BaIn$_{6}$Si$_{2}$ (P4/mmm) was studied in HSE03+SOC, where its volume equals 26.2 A^3/atom. Ba$_{3}$GeTe$_{4}$ (P4/mmm) was studied in rSCAN, where its formation energy per atom equals -1.43 eV atom⁻¹. V3C2 (Cmcm) was studied in SevenNet-0 (machine-learned potential), where its lowest q = 0 optical phonon frequency ν$_{opt}$ (minus sign if imaginary) equals 78.46 cm^-1. Within DFT (LDA), 2H-tungsten ditelluride (under 3 GPa) is found to have a threshold energy for strong absorption (10 per micrometer) of 1.379 eV, a R(589 nm) of 47.73 %, a refractive index at 589 nm of 4.923, a 589 nm extinction coefficient of 1.610, a refractive index at 193 nm of 1.640 and a 193 nm extinction coefficient of 2.193. Within DFT-r2SCAN, AuSnSb (F$\bar{4}$3m) is found to have a formation energy per atom of 0.03 eV atom⁻¹. Within PET-OMat-S (machine-learned potential), Ca$_{6}$Pt$_{2}$Au (P$\bar{3}$1m) (remark: without LO-TO splitting) is found to have a highest Γ-point phonon frequency of 199 cm^-1. Within TM, diiron boride (I4/mcm) (+1.2% (001) biaxial strain) is found to have an electronic DOS in a window of about ±0.2 eV centered on the Fermi energy of 0.651 states/eV per atom, a spin polarisation of the electronic states near the Fermi level of -12.50 % and a maximum spin magnetic moment on a single atom of 1.987 μB. Experimentally, unstrained Fe2B (tetragonal CuAl2-type, I4/mcm) has an ordered moment of 1.9 μB (for Fe). Within MACE-MPA-0 (machine-learned potential), KU$_{2}$S$_{6}$ (Immm) is found to have a formation energy per atom of -1.19 eV atom⁻¹. Within revTPSS, MnFeCo$_{2}$Ni$_{4}$ (Pmm2) ((001) biaxial strain, ε$_{∥}$ = -4.5%, ε$_{⊥}$ = 0) is found to have an electronic DOS in a window of about ±0.2 eV centered on the Fermi energy of 0.884 states/eV per atom, a spin polarisation of the electronic states near the Fermi level of -9.84 % and a maximum spin magnetic moment on a single atom of 2.993 μB. AgAuS (Ima2) (P1 order with 50% unlike pairs) was studied in optB88-vdW, where its computed bandgap energy equals 0.31 eV. Within DFT-r2SCAN, Cs$_{2}$LuScSe$_{4}$ (R$\bar{3}$m) is found to have a formation energy per atom of -1.90 eV atom⁻¹. Ti$_{5}$SSe$_{9}$ (P3m1) was studied in DFT-r2SCAN, where its electronic DOS in a window of about ±0.4 eV centered on the Fermi energy equals 0.305 states/eV per atom. Be$_{4}$FeGe (F$\bar{4}$3m) was studied in DFT-PBEsol, where its K$_{0}$ equals 155 GPa. Within r²SCAN+D3(BJ), C$_{28}$H$_{20}$N$_{2}$O$_{2}$S$_{2}$ (P2$_{1}$/c) (under 1 GPa) is found to have a maximum first-shell bond length around carbon of 1.509 Å and a volume change of -6.022 %. Ba$_{2}$Mg$_{2}$Sb$_{3}$ (C2/m) (uniaxially strained by -0.5% along [001]) was studied in DFT-PBEsol (remark: doubtful: the gap is so narrow that the bands may be inverted), where its electron effective mass m* equals 0.37 m_e. ScAgTe2 (P3m1) was studied in DFT-r2SCAN, where its formation energy per atom equals -0.92 eV atom⁻¹. Within HSE06+D3(BJ), C$_{6}$H$_{8}$Br$_{4}$Hg$_{2}$N$_{2}$ (P$\bar{1}$) (cell parameters taken from C$_{6}$H$_{8}$Cl$_{4}$Hg$_{2}$N$_{2}$) is found to have a K$_{0}$ of 20 GPa. SnGe$_{4}$SeTe$_{4}$ (I4/mmm) was studied in DFT-r2SCAN, where its length of lattice vector a equals 4.227 Å, its cell length c equals 29.96 Å, its theoretical density equals 6.195 g/cm³ and its average distance from each atom to its closest neighbor equals 2.954 Å. Within DFT-r2SCAN, Nb$_{2}$MoPt (P4/mmm) is found to have a formation energy per atom of -0.35 eV atom⁻¹. TaAgZn$_{6}$ (P4/mmm) was studied in PET-MAD-S 1.6 (machine-learned potential) (remark: without LO-TO splitting), where its highest Γ-point phonon frequency equals 206 cm^-1. Mg3Hg5S7Se (P3m1) was studied in DFT-HSE06 (remark: doubtful: it includes the strain energy of another functional's geometry), where its formation energy per atom equals -0.71 eV atom⁻¹. Within PET-OMAD-S (machine-learned potential), LiInC (P6$_{3}$/mmc) is found to have a lowest q = 0 optical phonon frequency ν$_{opt}$ (minus sign if imaginary) of -175.2 cm^-1. Within DFT-HSE06, MgCdS2 (Amm2) is found to have a computed direct gap E$_{g}$,dir of 2.902 eV, a modulus of rigidity (Hill average) of 12.64 GPa, a VRH-averaged elastic modulus E of 33.30 GPa, a ν$_{H}$ of 0.317, a polycrystalline longitudinal sound velocity of 3.820 km s⁻¹ and a transverse elastic wave velocity in the polycrystal of 1.976 km s⁻¹. SrCu2Ga2 (P4/nmm) was studied in HSE12, where its computed bandgap energy equals 0.00 eV.